First-principles data

## RuAgF6 (P-31c)
evGW@r²SCAN results
computed band-gap energy: 6.04 eV

## Co5Ti (F-43m), in the unit cell of HfCo5
LAK results
remark: doubtful
total magnetic moment per atom: 1.38 μB per atom

## RbLiZrF6 (P312)
DFT (PBEsol) results
Hill-averaged shear modulus G_H: 11.42 GPa
E_Hill: 29.87 GPa
stiffness matrix element C11: 47.06 GPa
stiffness matrix element C12: 21.88 GPa
stiffness matrix element C13: 16.32 GPa

## Cl4In2Sn (C2/m)
PET-OMat-S (machine-learned potential) results
remark: without LO-TO splitting
highest optical phonon frequency at Γ: 187 cm⁻¹

## Cl5Rb2SeV (I4mm), in the unit cell of Rb2NbSeCl5
r²SCANh results
onset of the high-absorption region (α ≥ 10/μm): 2.489 eV
reflectance at 589 nm: 18.11 %
refractive index n (λ = 589 nm): 2.481
extinction coefficient at 589 nm: 0.023
refractive index n (λ = 193 nm): 1.804
extinction coefficient at 193 nm: 0.904

## Mn2NiPdPt2Ru2 (C2/m)
PBEsol+DMFT results
highest long-lived on-site d-electron moment in the paramagnetic (PM) phase: 3.419 μ_B
largest unscreened (instantaneous) d-shell local moment: 3.631 μ_B

## LiNbO3-type MgTiO3 (R3c), +2% biaxial strain in the (0001) plane
hybrid DFT (HSE06) results
computed smallest valence-to-conduction band gap at the same k-point: 5.300 eV
hole effective mass m_h* harmonically averaged over directions: 2.248 m₀
E_strained − E_unstrained: 9.948 meV/atom
average in-plane normal stress (+ tensile, − compressive): 7.682 GPa
lab value: unstrained MgTiO3 (geikielite, R-3): band gap 3.7 eV

## RbAgF6 (R-3m)
rSCAN results
remark: doubtful
effective mass of electrons: 3.57 m₀

## AlGa2N3 (Cm), Cm ordering, 44% unlike pairs
DFT (PBEsol) results
computed band-gap energy: 2.54 eV
lab value: AlGa2N3 (alloy, P63mc): band gap 4.09 eV (film, photoluminescence peak)

## Ga3Np (P4/mmm)
PBEsol+SOC results
remark: not the ground state
near-Fermi-level density of states (DOS, window half-width ≈ 0.4 eV): 1.522 states/eV per atom
largest on-site spin moment: 3.023 μ_B
largest absolute orbital contribution to an atom's magnetic moment: 3.008 μ_B
lab value: Ga3Np (Pm-3m): ordered moment 1.5 μB (for Np, Mössbauer spectroscopy)

## TaPt4SSe9 (P3m1)
TASK results
near-Fermi-level density of states (DOS, window half-width ≈ 0.4 eV): 0.167 states/eV per atom

## sodium gallate (R-3m)
MS2 results
remark: doubtful
hole effective mass m_h* harmonically averaged over directions: 1.262 m₀

## FeMgPdPt (Pmm2)
TM results
near-Fermi-level density of states (DOS, window half-width ≈ 0.4 eV): 0.575 states/eV per atom
spin polarization near the Fermi level: -55.85 %
largest on-site spin moment: 3.148 μ_B

## Ga6S2Se2Te5 (C2/m)
rev-vdW-DF2 results
ΔE_f: -0.34 eV atom⁻¹

## Ca3RhCu (P21/m), +1.6% biaxial strain in the (100) plane
MACE-MPA-0 (machine-learned potential) results
V/N: 25.6 Å3/atom

## Rb2NaTa3Se9 (P-3m1)
DFT (PBEsol) results
V/N: 25.7 Å3/atom

## InSbTe2 (P4/mmm)
DFT (PBEsol) results
B_0: 52 GPa

## BaSbS2F (P21/c)
rVV10 results
V/N: 25.8 Å3/atom

## TaTiCo3Cu (R3m), +1.6% uniaxial strain along [0001]
DFT (PBEsol) results
near-Fermi-level density of states (DOS, window half-width ≈ 0.2 eV): 1.319 states/eV per atom
E_strained − E_unstrained: 3.313 meV/atom
σ_uniaxial (tensile > 0): 5.024 GPa

## CoSiTi (Pnma), (001) plane strained biaxially by -1.6%
DFT (r2SCAN) results
near-Fermi-level density of states (DOS, window half-width ≈ 0.4 eV): 0.712 states/eV per atom
E_strained − E_unstrained: 7.174 meV/atom
average in-plane normal stress (+ tensile, − compressive): -5.410 GPa

## Bi2Sb2SeTe5 (Cm)
PET-MAD-S 1.6+D3(BJ) (machine-learned potential) results
B_0: 31 GPa

## Mn2SeTe (Pmmn), (001) biaxial strain, ε_∥ = +3%, ε_⊥ = 0
hybrid DFT (HSE06) results
remark: not the ground state
largest on-site spin moment: 4.585 μ_B

## Ag4Tl4S6TeSe (P1), +2.4% uniaxial strain along [001]
hybrid DFT (HSE06) results
computed smallest valence-to-conduction band gap at the same k-point: 0.262 eV

## In4ZrTe4 (P-1), +2% uniaxial strain along [001]
DFT (PBEsol) results
lattice parameter along the a axis: 4.220 Å
b-axis length: 7.206 Å
unit-cell edge length c: 9.613 Å
density: 6.467 g/cc
mean nearest-neighbor separation: 2.995 Å
shortest In–neighbor distance in the first coordination shell: 3.097 Å

## NOTi4 (I4_1md)
PBEsol+SOC results
near-Fermi-level density of states (DOS, window half-width ≈ 0.4 eV): 0.548 states/eV per atom

## AuCuSb (F-43m)
AM05 results
near-Fermi-level density of states (DOS, window half-width ≈ 0.2 eV): 0.337 states/eV per atom
⟨v_F⟩: 9.410 10⁵ m/s

## cesium copper tribromide (I4/mmm), [001] axis strained uniaxially by +1.6%
DFT (PBEsol) results
V/N: 29.5 Å3/atom
lab value: unstrained CsCuBr3 (C2221): volume 30.98 Å³/atom (diffraction)

## CoGeMnRh (F-43m), [111] axis strained uniaxially by -2%
DFT (PBEsol) results
near-Fermi-level density of states (DOS, window half-width ≈ 0.2 eV): 0.279 states/eV per atom
⟨v_F⟩: 5.828 10⁵ m/s
spin polarization near the Fermi level: 83.79 %
largest on-site spin moment: 3.314 μ_B
E_MAE (easy axis > 0): -0.019 meV/atom
MAE density (easy axis if positive): -0.245 MJ/m³

## tetragonal lanthanum vanadate, (001) plane strained biaxially by +0.75%
DFT (r2SCAN) results
computed band-gap energy: 3.44 eV
lab value: LaVO4 (P21/c): optical gap 3.4 eV (roughly, from a Tauc plot that assumes an indirect gap, at room temperature, by diffuse reflectance, on a polycrystal)

## cadmium bromide, 2D sheet
hybrid DFT (HSE06) results
ionization potential: 8.00 eV

## Pb2Be2S3Se (R3m)
hybrid DFT (HSE06) results
computed band-gap energy: 1.31 eV

## delafossite YCuO2 (R-3m), -2.4% biaxial strain in the (10-10) plane
hybrid DFT (HSE06) results
ε_zz (z normal to the (10-10) plane): 1.951 %